Relaxed structures from a DFT study of Sn on Se's site in InSe (R3m)

They can include metastable forms and reference structures, such as a clean host or a free molecule. Learned potentials proposed many of the starting structures, and made any amorphous part.

A periodic cell (In24Se23Sn, charge +2), relaxed in r2SCAN+rVV10 with forces of up to 0.11 eV/Å left:
48
Lattice="-8.0384 2.3205 -8.4174 -2.0096 -8.1217 -8.4174 -10.048 1.1602 8.4174" pbc="T T T"
In -10.019 -5.847 -14.334
Se -10.023 -3.587 -12.876
Sn -10.317 -5.475 -10.673
Se -5.881 -5.881 -9.71
Se -8.079 -2.529 -9.632
Se -12.104 -2.316 -9.62
In -8.136 -5.063 -8.58
In -12.185 -4.72 -8.483
In -16.216 -4.606 -8.382
In -10.023 -1.209 -8.435
In -6.07 -1.216 -8.438
In -8.031 -4.717 -5.737
In -12.044 -4.687 -5.634
In -16.114 -4.605 -5.58
In -4.079 -4.628 -5.602
In -14.05 -1.154 -5.62
In -9.996 -1.222 -5.64
In -6.051 -1.176 -5.618
In -12.022 2.317 -5.635
Se -14.084 -5.782 -4.354
Se -8.016 -2.418 -4.392
Se -12.034 -2.342 -4.403
Se -9.911 1.176 -4.412
Se -6.143 1.198 -4.359
Se -6.036 -5.835 -4.342
Se -10.032 -5.731 -4.288
Se -16.058 -2.293 -4.312
Se -4.043 -2.326 -4.32
Se -13.991 1.142 -4.317
Se -2.008 -1.257 -1.374
Se -8.066 -4.603 -1.254
Se -11.99 -4.53 -1.313
Se -16.08 2.254 -1.346
Se -12.25 2.339 -1.254
Se -14.048 -1.175 -1.237
Se -6.037 -1.085 -1.239
Se -9.899 -0.902 -1.132
In -14.023 -3.486 0.015
In -6.085 -3.425 0.02
In -10.011 -3.348 -0.019
In -3.922 -0.064 -0.024
In -12.086 0.05 0.044
In -7.837 0.248 0.179
In -9.969 -3.433 2.798
In -12.091 -0.001 2.828
In -8.001 0.048 2.99
Se -10.052 -1.154 4.111
In -10.051 1.179 8.16

A periodic cell (In24Se23Sn, charge +2, atomic moments summing to 1.2 μB), relaxed in r2SCAN+rVV10:
48
Lattice="-8.0384 2.3205 -8.4174 -2.0096 -8.1217 -8.4174 -10.048 1.1602 8.4174" pbc="T T T"
In -10.08 -5.837 -14.393
Se -10.029 -3.53 -13.001
Sn -9.901 -5.491 -10.885
Se -6.015 -5.824 -9.696
Se -12.015 -2.495 -9.611
Se -8.074 -2.445 -9.642
In -8.093 -4.815 -8.373
In -16.095 -4.636 -8.433
In -10.049 -1.189 -8.428
In -6.048 -1.189 -8.449
In -11.981 -4.869 -8.322
In -4.124 -4.595 -5.664
In -14.025 -1.159 -5.653
In -16.056 -4.587 -5.631
In -10.027 -1.177 -5.636
In -6.066 -1.208 -5.636
In -12.047 -4.67 -5.505
In -8.08 -4.69 -5.544
Se -16.045 -2.289 -4.35
Se -14.004 1.139 -4.351
Se -9.941 1.212 -4.415
Se -6.135 1.224 -4.443
Se -14.116 -5.818 -4.326
Se -6.021 -5.821 -4.325
Se -12.033 -2.301 -4.345
Se -8.048 -2.342 -4.336
Se -4.062 -2.327 -4.327
Se -10.052 -5.792 -4.195
Se -2.08 -1.246 -1.386
Se -16.026 2.261 -1.353
Se -12.041 -4.564 -1.337
Se -8.021 -4.639 -1.3
Se -14.072 -1.16 -1.283
Se -9.993 -1.031 -1.231
Se -6.136 -1.043 -1.186
Se -12.056 2.311 -1.233
In -10.01 -3.423 -0.07
In -14.07 -3.474 -0.037
In -6.026 -3.483 -0.03
In -12.09 -0.008 0.021
In -3.995 -0.021 -0.029
In -8.102 0.237 0.153
In -9.938 -3.427 2.726
In -12.09 -0.021 2.811
In -4.005 0.018 2.768
In -8.034 0.026 2.962
Se -10.076 -1.189 4.106
In -10.068 1.139 8.107

A periodic cell (In24Se23Sn, charge +1, atomic moments summing to 0.6 μB), relaxed in r2SCAN+rVV10:
48
Lattice="-8.0384 2.3205 -8.4174 -2.0096 -8.1217 -8.4174 -10.048 1.1602 8.4174" pbc="T T T"
In -10.042 -5.824 -14.284
Se -10.01 -3.504 -12.947
Sn -10.133 -5.417 -10.607
Se -5.878 -5.89 -9.715
Se -8.094 -2.544 -9.605
Se -12.086 -2.371 -9.608
In -8.072 -5.057 -8.492
In -12.118 -4.833 -8.492
In -16.193 -4.614 -8.39
In -10.042 -1.227 -8.406
In -6.074 -1.224 -8.447
In -12.063 -4.667 -5.66
In -8.033 -4.714 -5.674
In -16.105 -4.602 -5.592
In -4.083 -4.602 -5.634
In -14.051 -1.155 -5.623
In -10.015 -1.189 -5.618
In -6.053 -1.177 -5.635
Se -14.091 -5.787 -4.355
Se -8.021 -2.389 -4.38
Se -12.042 -2.335 -4.382
Se -9.938 1.188 -4.382
Se -6.124 1.191 -4.377
Se -6.007 -5.828 -4.33
Se -10.056 -5.737 -4.283
Se -16.069 -2.287 -4.326
Se -4.052 -2.316 -4.324
Se -14.007 1.152 -4.336
Se -11.991 -4.557 -1.295
Se -8.041 -4.622 -1.283
Se -2.019 -1.27 -1.346
Se -14.067 -1.182 -1.27
Se -16.088 2.253 -1.333
Se -12.239 2.314 -1.256
Se -6.081 -1.075 -1.205
Se -9.936 -0.939 -1.19
In -9.983 -3.352 -0.054
In -14.029 -3.483 0
In -6.066 -3.45 0.012
In -3.95 -0.069 -0.017
In -12.099 0.013 0.023
In -7.941 0.323 0.15
In -9.952 -3.4 2.744
In -12.09 0 2.816
In -3.984 0.003 2.785
In -8.025 0.048 2.948
Se -10.066 -1.151 4.111
In -10.061 1.16 8.207

A periodic cell (In24Se23Sn, charge +1, atomic moments summing to 1.8 μB), relaxed in r2SCAN+rVV10 with forces of up to 0.20 eV/Å left:
48
Lattice="-8.0384 2.3205 -8.4174 -2.0096 -8.1217 -8.4174 -10.048 1.1602 8.4174" pbc="T T T"
In -10.049 -5.805 -14.245
Se -10.042 -3.542 -12.842
Sn -10.052 -5.787 -10.479
Se -6.045 -5.799 -9.682
Se -12.064 -2.327 -9.658
Se -8.052 -2.329 -9.673
In -11.987 -4.68 -8.399
In -8.111 -4.678 -8.403
In -16.081 -4.633 -8.418
In -14.086 -1.162 -8.398
In -10.054 -1.142 -8.43
In -12.039 -4.651 -5.582
In -8.079 -4.667 -5.582
In -16.058 -4.616 -5.623
In -4.046 -4.632 -5.646
In -14.061 -1.156 -5.616
In -10.04 -1.165 -5.633
In -6.03 -1.186 -5.633
Se -6.03 -5.807 -4.36
Se -8.04 -2.329 -4.356
Se -14.043 1.165 -4.355
Se -9.981 1.201 -4.391
Se -6.085 1.189 -4.41
Se -14.073 -5.807 -4.347
Se -10.057 -5.819 -4.284
Se -16.068 -2.315 -4.335
Se -12.043 -2.309 -4.35
Se -4.028 -2.335 -4.344
Se -12.061 -4.6 -1.321
Se -8.039 -4.637 -1.273
Se -14.064 -1.15 -1.278
Se -6.04 -1.162 -1.257
Se -2.038 -1.178 -1.342
Se -10.043 -1.147 -1.257
Se -16.038 2.298 -1.317
Se -12.049 2.324 -1.239
In -14.075 -3.471 -0.023
In -10.05 -3.48 -0.014
In -16.075 -0.003 -0.014
In -12.061 -0.002 0.01
In -4.012 -0.007 -0.028
In -8.042 0.094 -0.007
In -10.015 -3.473 2.781
In -12.07 -0.011 2.798
In -8.033 0.01 2.815
In -4.021 0.009 2.768
Se -10.045 -1.169 4.067
In -10.049 1.158 8.244

A periodic cell (In24Se23Sn, charge +2), relaxed in r2SCAN+rVV10:
48
Lattice="-8.0384 2.3205 -8.4174 -2.0096 -8.1217 -8.4174 -10.048 1.1602 8.4174" pbc="T T T"
In -9.968 -5.812 -16.42
In -10.035 -5.799 -13.674
Se -10.042 -3.348 -12.734
Se -9.995 -5.772 -9.982
Se -5.967 -5.785 -9.771
Se -7.988 -2.264 -9.787
Se -12.004 -2.239 -9.796
In -11.965 -4.622 -8.652
In -8.056 -4.637 -8.616
In -15.979 -4.541 -8.469
In -9.987 -1.19 -8.452
In -4.08 -4.566 -8.402
In -5.976 -1.256 -8.412
In -11.644 -4.724 -5.866
In -8.214 -4.736 -5.784
In -16.15 -4.541 -5.7
In -18.037 -1.197 -5.655
In -14.035 -1.167 -5.673
In -10.017 -1.15 -5.658
In -4.071 -4.59 -5.614
In -6.006 -1.205 -5.62
Se -13.922 -5.74 -4.733
Se -11.982 -2.455 -4.468
Se -14.157 1.269 -4.509
Se -6.141 -5.765 -4.43
Se -8.052 -2.429 -4.439
Se -3.927 -2.262 -4.368
Se -16.037 -2.296 -4.341
Se -10.134 1.11 -4.282
Se -5.901 1.105 -4.298
Se -7.999 -4.591 -1.364
Se -14.066 -1.176 -1.407
Se -10 -1.17 -1.412
Se -12.056 2.366 -1.378
Se -5.934 -1.155 -1.344
Se -1.833 -1.057 -1.169
Se -16.089 2.336 -1.101
Se -11.997 -4.679 -1.015
In -12.039 -0.003 -0.208
In -7.991 0.072 -0.223
In -5.971 -3.462 -0.05
In -9.899 -3.386 -0.012
In -4.004 0.07 -0.021
In -12.091 -0.04 2.548
In -7.916 0.422 2.56
In -3.998 0.019 2.767
Se -9.903 -1.007 3.774
Sn -9.947 1.306 5.418

A periodic cell (In24Se23Sn, charge +1, atomic moments summing to 0.6 μB), relaxed in r2SCAN+rVV10:
48
Lattice="-8.0384 2.3205 -8.4174 -2.0096 -8.1217 -8.4174 -10.048 1.1602 8.4174" pbc="T T T"
In -9.984 -5.819 -16.503
In -10.065 -5.813 -13.748
Se -9.998 -3.368 -12.772
Se -9.98 -5.721 -9.923
Se -5.949 -5.809 -9.801
Se -7.987 -2.258 -9.789
Se -12.011 -2.24 -9.78
In -11.959 -4.598 -8.574
In -7.989 -4.62 -8.551
In -16.002 -4.535 -8.481
In -9.989 -1.197 -8.44
In -11.815 -4.832 -5.768
In -8.108 -4.908 -5.719
In -4.006 -4.607 -5.668
In -16.242 -4.532 -5.714
In -14.033 -1.147 -5.653
In -10.019 -1.24 -5.65
In -6.029 -1.236 -5.637
In -12.02 2.307 -5.634
Se -14.126 -5.777 -4.657
Se -8.036 -2.516 -4.465
Se -14.153 1.276 -4.492
Se -5.959 -5.808 -4.398
Se -12.017 -2.477 -4.449
Se -3.942 -2.296 -4.393
Se -16.047 -2.29 -4.349
Se -10.108 1.051 -4.303
Se -5.972 1.084 -4.317
Se -7.989 -4.575 -1.361
Se -14.066 -1.157 -1.425
Se -9.973 -1.121 -1.384
Se -12.045 2.395 -1.36
Se -5.966 -1.128 -1.313
Se -1.871 -1.091 -1.174
Se -16.082 2.353 -1.17
Se -11.969 -4.665 -1.064
In -12.046 0.023 -0.211
In -7.988 0.134 -0.126
In -14.112 -3.411 -0.037
In -9.896 -3.357 -0.025
In -5.964 -3.441 -0.035
In -16.031 -0.068 -0.02
In -3.998 0.059 -0.01
In -12.116 -0.03 2.547
In -7.835 0.661 2.631
In -9.978 -3.478 2.75
Se -9.886 -0.961 3.705
Sn -9.939 1.367 5.3

A periodic cell (In24Se23Sn), relaxed in r2SCAN+rVV10 with forces of up to 0.12 eV/Å left:
48
Lattice="-8.0384 2.3205 -8.4174 -2.0096 -8.1217 -8.4174 -10.048 1.1602 8.4174" pbc="T T T"
In -10.003 -5.823 -16.58
In -10.074 -5.832 -13.82
Se -9.965 -3.4 -12.802
Se -9.965 -5.672 -9.855
Se -5.955 -5.822 -9.807
Se -7.988 -2.257 -9.786
Se -12.03 -2.223 -9.806
In -11.986 -4.56 -8.54
In -16.014 -4.545 -8.504
In -7.938 -4.593 -8.45
In -10.004 -1.207 -8.449
In -11.896 -4.913 -5.747
In -3.956 -4.627 -5.706
In -16.268 -4.53 -5.742
In -10.029 -1.302 -5.665
In -6.045 -1.248 -5.652
In -14.017 -1.145 -5.659
In -8.041 -4.983 -5.623
In -12.027 2.286 -5.616
Se -14.243 -5.806 -4.602
Se -12.038 -2.505 -4.46
Se -8.028 -2.539 -4.462
Se -14.146 1.243 -4.471
Se -5.835 -5.835 -4.375
Se -16.034 -2.298 -4.367
Se -3.956 -2.322 -4.419
Se -10.086 1.012 -4.338
Se -5.999 1.079 -4.346
Se -7.993 -4.566 -1.358
Se -14.066 -1.155 -1.424
Se -12.047 2.399 -1.377
Se -9.959 -1.082 -1.345
Se -6.009 -1.088 -1.277
Se -1.918 -1.118 -1.173
Se -16.078 2.352 -1.211
Se -11.948 -4.649 -1.103
In -12.057 0.041 -0.202
In -14.108 -3.428 -0.068
In -5.965 -3.42 -0.04
In -9.899 -3.338 -0.019
In -16.04 -0.053 -0.033
In -4.003 0.056 0.009
In -8.005 0.196 -0.027
In -12.118 -0.025 2.556
In -7.762 0.82 2.705
In -9.958 -3.46 2.752
Se -9.888 -0.958 3.684
Sn -9.907 1.431 5.191

A periodic cell (In64Se63Sn, charge +2), relaxed in r2SCAN+rVV10:
128
Lattice="-16.0767 0 0 -8.0384 -13.9229 0 -8.0384 -4.641 16.8348" pbc="T T T"
In -6.077 -10.371 0.003
In -8.053 -0.094 0.049
In -12.041 -0.041 0.003
In -13.992 -10.373 0.051
In -15.998 -6.882 0.057
In -4.141 -6.885 0.056
In -18.083 -10.428 0.405
In -10.068 -10.415 2.745
In -14.078 -3.467 2.75
In -24.131 -13.903 2.759
In -20.099 -13.9 2.798
In -16.094 -13.929 2.835
In -12.081 -13.901 2.759
In -22.115 -10.416 2.798
In -14.058 -10.412 2.835
In -8.069 -6.952 2.757
In -20.143 -6.93 2.841
In -16.072 -6.926 2.841
In -12.081 -6.944 2.755
In -18.104 -3.466 2.765
In -10.076 -3.473 2.759
In -6.048 -3.465 2.758
In -18.105 -10.43 3.149
Se -8.064 -11.577 4.016
Se -10.077 -8.104 4.026
Se -12.08 -4.631 4.03
Se -8.063 -4.63 4.015
Se -14.079 -1.149 4.016
Se -2.031 -1.141 4.017
Se -16.012 -11.63 4.15
Se -12.043 -11.594 4.05
Se -14.064 -8.093 4.086
Se -6.077 -8.106 4.071
Se -18.106 -8.015 4.144
Se -16.086 -4.59 4.054
Se -4.041 -4.596 4.057
Se -10.076 -1.166 4.067
Se -6.027 -1.159 4.052
Se -20.192 -11.63 4.159
Se -24.127 -13.914 6.891
Se -6.11 -3.503 7.04
Se -20.109 -13.942 7.123
Se -16.126 -13.936 7.119
Se -12.091 -13.892 7.069
Se -22.143 -10.415 7.122
Se -18.106 -10.435 7.146
Se -14.077 -10.41 7.12
Se -10.063 -10.402 7.092
Se -20.148 -6.962 7.118
Se -16.07 -6.955 7.117
Se -8.074 -6.951 7.114
Se -18.092 -3.489 7.063
Se -14.058 -3.482 7.097
Se -10.073 -3.486 7.117
Se -12.078 -6.956 7.155
In -24.117 -16.178 8.249
In -10.007 -12.767 8.237
In -4.08 -2.338 8.22
In -22.184 -12.787 8.254
In -14.107 -12.749 8.326
In -18.109 -5.807 8.322
In -18.119 -12.764 8.402
In -20.128 -9.276 8.398
In -16.087 -9.267 8.398
In -12.063 -9.279 8.411
In -8.072 -9.252 8.402
In -14.082 -5.778 8.409
In -10.064 -5.791 8.41
In -6.076 -5.784 8.382
In -12.064 -2.336 8.407
In -8.067 -2.335 8.388
In -28.244 -16.287 10.977
In -24.066 -15.835 11.035
In -25.757 -12.889 11.021
In -22.292 -12.847 11.075
In -14.217 -12.68 11.108
In -18.109 -5.913 11.107
In -20.12 -16.242 11.192
In -16.107 -16.245 11.18
In -18.17 -12.747 11.19
In -24.144 -9.272 11.189
In -20.142 -9.32 11.185
In -16.1 -9.265 11.189
In -12.046 -9.331 11.2
In -22.142 -5.792 11.175
In -10.073 -5.798 11.198
In -14.12 -5.736 11.199
Se -11.988 -13.879 12.138
Se -18.039 -3.396 12.16
Se -22.244 -17.259 12.402
Se -20.248 -13.896 12.411
Se -16.127 -13.915 12.447
Se -26.086 -10.607 12.399
Se -22.173 -10.55 12.409
Se -20.131 -6.968 12.441
Se -12.097 -6.965 12.442
Se -6.018 -3.453 12.445
Se -18.114 -10.433 12.46
Se -14.092 -10.44 12.469
Se -8.057 -6.961 12.472
Se -16.111 -6.942 12.467
Se -10.075 -3.47 12.473
Sn -26.027 -14.961 13.816
Se -20.121 -16.225 15.534
Se -16.062 -16.222 15.534
Se -22.146 -12.755 15.534
Se -18.112 -12.751 15.515
Se -14.08 -12.734 15.522
Se -24.133 -9.27 15.535
Se -20.122 -9.267 15.517
Se -16.091 -9.265 15.535
Se -12.065 -9.277 15.532
Se -22.101 -5.758 15.533
Se -18.088 -5.789 15.523
Se -14.089 -5.773 15.529
Se -10.06 -5.785 15.539
Se -28.032 -16.158 15.685
Se -24.164 -16.207 15.787
Se -26.144 -12.784 15.809
In -20.109 -18.548 16.809
In -16.088 -18.545 16.812
In -18.093 -15.067 16.793
In -20.107 -11.581 16.793
In -16.113 -11.587 16.799
In -22.117 -8.092 16.796
In -18.111 -8.125 16.801
In -14.077 -8.101 16.8
In -10.062 -8.102 16.815

A periodic cell (In64Se63Sn, charge +1, atomic moments summing to 0.6 μB), relaxed in r2SCAN+rVV10:
128
Lattice="-16.0767 0 0 -8.0384 -13.9229 0 -8.0384 -4.641 16.8348" pbc="T T T"
In -14.008 -10.402 0.034
In -15.999 -6.904 0.041
In -4.133 -6.9 0.034
In -8.054 -0.071 0.005
In -18.112 -10.466 0.271
In -24.127 -13.913 2.749
In -12.072 -13.916 2.746
In -10.058 -10.431 2.737
In -12.073 -6.956 2.733
In -8.054 -6.958 2.741
In -14.076 -3.475 2.737
In -10.07 -3.477 2.722
In -6.041 -3.475 2.736
In -20.106 -13.922 2.776
In -16.093 -13.938 2.794
In -22.118 -10.428 2.783
In -14.063 -10.423 2.817
In -20.13 -6.945 2.817
In -16.064 -6.942 2.823
In -18.096 -3.48 2.75
In -18.106 -10.449 3.025
Se -12.045 -11.604 4.033
Se -8.059 -11.591 4.017
Se -10.067 -8.112 4.007
Se -16.081 -4.608 4.042
Se -12.07 -4.638 4.003
Se -8.059 -4.632 3.992
Se -4.035 -4.611 4.039
Se -14.084 -1.162 4.016
Se -10.069 -1.176 4.038
Se -6.03 -1.166 4.028
Se -2.024 -1.157 4.008
Se -20.169 -11.633 4.116
Se -16.034 -11.635 4.108
Se -18.098 -8.056 4.101
Se -14.054 -8.101 4.072
Se -6.064 -8.112 4.057
Se -24.114 -13.893 6.951
Se -20.095 -13.96 7.1
Se -16.119 -13.954 7.096
Se -12.09 -13.911 7.058
Se -22.132 -10.43 7.101
Se -18.111 -10.441 7.134
Se -14.094 -10.414 7.106
Se -10.076 -10.419 7.093
Se -20.128 -6.976 7.129
Se -16.082 -6.955 7.125
Se -12.084 -6.96 7.149
Se -8.07 -6.977 7.114
Se -18.077 -3.477 7.086
Se -14.057 -3.48 7.102
Se -10.064 -3.506 7.125
Se -6.094 -3.523 7.05
In -4.075 -2.341 8.247
In -24.106 -16.173 8.314
In -22.133 -12.78 8.327
In -14.107 -12.761 8.303
In -10.024 -12.778 8.277
In -18.11 -5.792 8.346
In -18.115 -12.778 8.379
In -20.137 -9.3 8.405
In -16.103 -9.274 8.396
In -12.075 -9.288 8.4
In -8.064 -9.292 8.391
In -14.086 -5.776 8.408
In -10.062 -5.817 8.409
In -6.07 -5.813 8.384
In -12.06 -2.337 8.412
In -8.057 -2.347 8.384
In -28.218 -16.301 11.009
In -23.866 -15.666 11.065
In -22.247 -13.065 11.14
In -25.973 -12.921 11.081
In -14.243 -12.686 11.079
In -18.103 -5.863 11.134
In -20.064 -16.283 11.205
In -16.072 -16.27 11.176
In -18.132 -12.776 11.163
In -24.142 -9.364 11.175
In -20.174 -9.374 11.193
In -16.121 -9.26 11.184
In -12.07 -9.328 11.186
In -22.141 -5.842 11.174
In -10.053 -5.848 11.195
In -14.107 -5.736 11.194
Se -25.996 -17.246 12.14
Se -12.171 -13.934 12.249
Se -22.174 -17.306 12.421
Se -20.104 -13.952 12.446
Se -16.112 -13.94 12.438
Se -22.188 -10.663 12.383
Se -10.063 -10.592 12.404
Se -18.115 -10.459 12.444
Se -14.114 -10.446 12.448
Se -20.12 -6.997 12.431
Se -12.097 -6.979 12.438
Se -6.003 -3.51 12.438
Se -8.048 -7.039 12.456
Se -16.107 -6.936 12.462
Se -10.019 -3.525 12.469
Sn -25.877 -14.79 13.602
Se -20.113 -16.232 15.529
Se -16.063 -16.231 15.528
Se -22.14 -12.775 15.52
Se -18.099 -12.759 15.508
Se -14.076 -12.755 15.52
Se -24.125 -9.288 15.523
Se -20.123 -9.278 15.498
Se -16.089 -9.273 15.516
Se -12.064 -9.283 15.52
Se -22.107 -5.778 15.524
Se -18.102 -5.779 15.508
Se -14.082 -5.781 15.514
Se -10.057 -5.799 15.532
Se -28.077 -16.193 15.622
Se -24.146 -16.207 15.706
Se -26.137 -12.773 15.767
In -18.088 -15.077 16.786
In -14.092 -15.051 16.827
In -20.104 -11.594 16.772
In -16.102 -11.593 16.787
In -22.116 -8.106 16.785
In -18.113 -8.117 16.766
In -14.079 -8.108 16.781
In -10.056 -8.121 16.8
In -20.101 -4.657 16.821
In -12.068 -4.635 16.797
In -8.048 -4.632 16.8

A periodic cell (In24Se23Sn, charge +2), relaxed in HSE06:
48
Lattice="-8.0384 2.3205 -8.4174 -2.0096 -8.1217 -8.4174 -10.048 1.1602 8.4174" pbc="T T T"
In -9.976 -5.818 -16.429
In -10.033 -5.796 -13.682
Se -10.041 -3.352 -12.735
Se -10.001 -5.775 -10.002
Se -7.992 -2.28 -9.768
Se -12.003 -2.244 -9.78
Se -5.979 -5.78 -9.748
In -11.951 -4.626 -8.655
In -8.079 -4.65 -8.619
In -15.982 -4.543 -8.468
In -9.988 -1.19 -8.451
In -4.071 -4.573 -8.407
In -5.984 -1.247 -8.415
In -11.649 -4.717 -5.867
In -8.193 -4.722 -5.785
In -16.147 -4.543 -5.693
In -18.042 -1.196 -5.651
In -14.033 -1.164 -5.672
In -10.016 -1.149 -5.658
In -4.064 -4.598 -5.616
In -6.006 -1.205 -5.62
Se -13.916 -5.744 -4.739
Se -11.98 -2.45 -4.482
Se -14.149 1.27 -4.523
Se -6.135 -5.766 -4.44
Se -8.051 -2.423 -4.445
Se -16.037 -2.293 -4.354
Se -3.927 -2.27 -4.387
Se -10.124 1.113 -4.297
Se -5.908 1.107 -4.307
Se -14.076 -1.177 -1.391
Se -9.995 -1.158 -1.389
Se -12.047 2.369 -1.358
Se -7.996 -4.588 -1.346
Se -5.94 -1.151 -1.333
Se -1.838 -1.06 -1.157
Se -16.09 2.345 -1.094
Se -11.994 -4.69 -1.011
In -12.046 -0.002 -0.207
In -7.985 0.088 -0.226
In -5.967 -3.458 -0.049
In -9.907 -3.386 -0.015
In -4.006 0.067 -0.023
In -12.089 -0.038 2.552
In -7.915 0.408 2.561
In -3.993 0.021 2.765
Se -9.907 -1.006 3.766
Sn -9.949 1.303 5.406

A periodic cell (In24Se23Sn, charge +1, net moment 1 μB), relaxed in HSE06:
48
Lattice="-8.0384 2.3205 -8.4174 -2.0096 -8.1217 -8.4174 -10.048 1.1602 8.4174" pbc="T T T"
In -9.995 -5.822 -16.513
In -10.058 -5.813 -13.759
Se -9.998 -3.376 -12.777
Se -9.981 -5.723 -9.928
Se -5.955 -5.809 -9.78
Se -12.011 -2.252 -9.76
Se -7.994 -2.267 -9.766
In -11.95 -4.61 -8.577
In -8 -4.629 -8.55
In -16.007 -4.538 -8.48
In -9.994 -1.191 -8.438
In -11.827 -4.822 -5.773
In -8.092 -4.901 -5.721
In -4.002 -4.615 -5.668
In -16.237 -4.531 -5.711
In -10.015 -1.242 -5.652
In -14.032 -1.142 -5.657
In -6.034 -1.235 -5.64
In -12.022 2.31 -5.636
Se -14.123 -5.778 -4.662
Se -12.018 -2.472 -4.468
Se -8.034 -2.516 -4.473
Se -14.15 1.274 -4.505
Se -5.956 -5.808 -4.406
Se -16.045 -2.286 -4.365
Se -3.945 -2.299 -4.417
Se -10.101 1.056 -4.327
Se -5.97 1.085 -4.33
Se -14.073 -1.16 -1.409
Se -9.972 -1.114 -1.36
Se -7.987 -4.572 -1.342
Se -5.971 -1.122 -1.296
Se -12.041 2.393 -1.34
Se -1.878 -1.094 -1.165
Se -16.087 2.357 -1.155
Se -11.969 -4.671 -1.057
In -12.052 0.018 -0.206
In -7.987 0.143 -0.125
In -14.108 -3.416 -0.037
In -9.904 -3.36 -0.023
In -5.963 -3.437 -0.035
In -16.036 -0.064 -0.021
In -3.996 0.055 -0.008
In -12.11 -0.028 2.551
In -7.822 0.662 2.628
In -9.982 -3.475 2.755
Se -9.879 -0.955 3.693
Sn -9.931 1.372 5.278

A periodic cell (In24Se23Sn, charge +2), relaxed in DD-RSH-CAM:
48
Lattice="-8.0384 2.3205 -8.4174 -2.0096 -8.1217 -8.4174 -10.048 1.1602 8.4174" pbc="T T T"
In -9.975 -5.818 -16.425
In -10.033 -5.796 -13.663
Se -10.04 -3.349 -12.727
Se -10 -5.774 -10.009
Se -5.977 -5.78 -9.76
Se -7.991 -2.277 -9.78
Se -12.003 -2.242 -9.791
In -11.953 -4.624 -8.667
In -8.075 -4.648 -8.628
In -15.984 -4.541 -8.477
In -9.987 -1.19 -8.46
In -4.072 -4.571 -8.415
In -5.984 -1.248 -8.423
In -11.653 -4.714 -5.862
In -8.194 -4.723 -5.774
In -16.145 -4.543 -5.685
In -14.033 -1.166 -5.662
In -4.065 -4.597 -5.606
In -18.04 -1.195 -5.642
In -10.016 -1.15 -5.649
In -6.005 -1.205 -5.61
Se -13.917 -5.745 -4.732
Se -11.981 -2.45 -4.472
Se -14.149 1.268 -4.513
Se -6.135 -5.766 -4.43
Se -8.05 -2.422 -4.435
Se -3.926 -2.27 -4.377
Se -16.037 -2.294 -4.344
Se -10.127 1.111 -4.286
Se -5.905 1.106 -4.298
Se -7.997 -4.588 -1.359
Se -14.076 -1.177 -1.403
Se -9.996 -1.16 -1.4
Se -12.05 2.37 -1.369
Se -5.939 -1.152 -1.344
Se -1.834 -1.057 -1.165
Se -16.094 2.346 -1.101
Se -11.995 -4.694 -1.017
In -12.046 -0.002 -0.217
In -7.985 0.086 -0.238
In -5.969 -3.458 -0.058
In -9.906 -3.388 -0.023
In -4.006 0.067 -0.032
In -12.09 -0.038 2.557
In -7.914 0.403 2.566
In -3.994 0.021 2.774
Se -9.907 -1.005 3.773
Sn -9.948 1.303 5.41

A periodic cell (In24Se23Sn, charge +1, net moment 1 μB), relaxed in DD-RSH-CAM:
48
Lattice="-8.0384 2.3205 -8.4174 -2.0096 -8.1217 -8.4174 -10.048 1.1602 8.4174" pbc="T T T"
In -9.995 -5.823 -16.511
In -10.058 -5.813 -13.741
Se -9.997 -3.373 -12.768
Se -9.979 -5.723 -9.935
Se -5.955 -5.81 -9.792
Se -7.995 -2.264 -9.779
Se -12.012 -2.249 -9.772
In -11.952 -4.607 -8.59
In -7.996 -4.625 -8.56
In -16.007 -4.537 -8.488
In -9.994 -1.191 -8.447
In -11.827 -4.818 -5.77
In -8.09 -4.896 -5.712
In -4.002 -4.614 -5.658
In -16.234 -4.532 -5.702
In -10.015 -1.243 -5.642
In -6.034 -1.235 -5.63
In -14.033 -1.144 -5.648
In -12.023 2.31 -5.626
Se -14.12 -5.777 -4.656
Se -12.018 -2.473 -4.458
Se -8.033 -2.514 -4.461
Se -14.151 1.272 -4.495
Se -5.957 -5.807 -4.396
Se -16.045 -2.287 -4.354
Se -3.944 -2.298 -4.406
Se -10.103 1.054 -4.316
Se -5.967 1.084 -4.32
Se -7.988 -4.572 -1.353
Se -14.073 -1.159 -1.42
Se -9.974 -1.116 -1.372
Se -12.042 2.393 -1.351
Se -5.971 -1.123 -1.307
Se -1.875 -1.092 -1.171
Se -16.089 2.358 -1.162
Se -11.971 -4.674 -1.062
In -12.052 0.018 -0.216
In -7.988 0.14 -0.136
In -14.11 -3.415 -0.045
In -9.904 -3.361 -0.031
In -5.964 -3.438 -0.043
In -16.036 -0.065 -0.03
In -3.997 0.055 -0.016
In -12.11 -0.029 2.557
In -7.824 0.655 2.633
In -9.98 -3.474 2.764
Se -9.881 -0.956 3.701
Sn -9.932 1.37 5.286
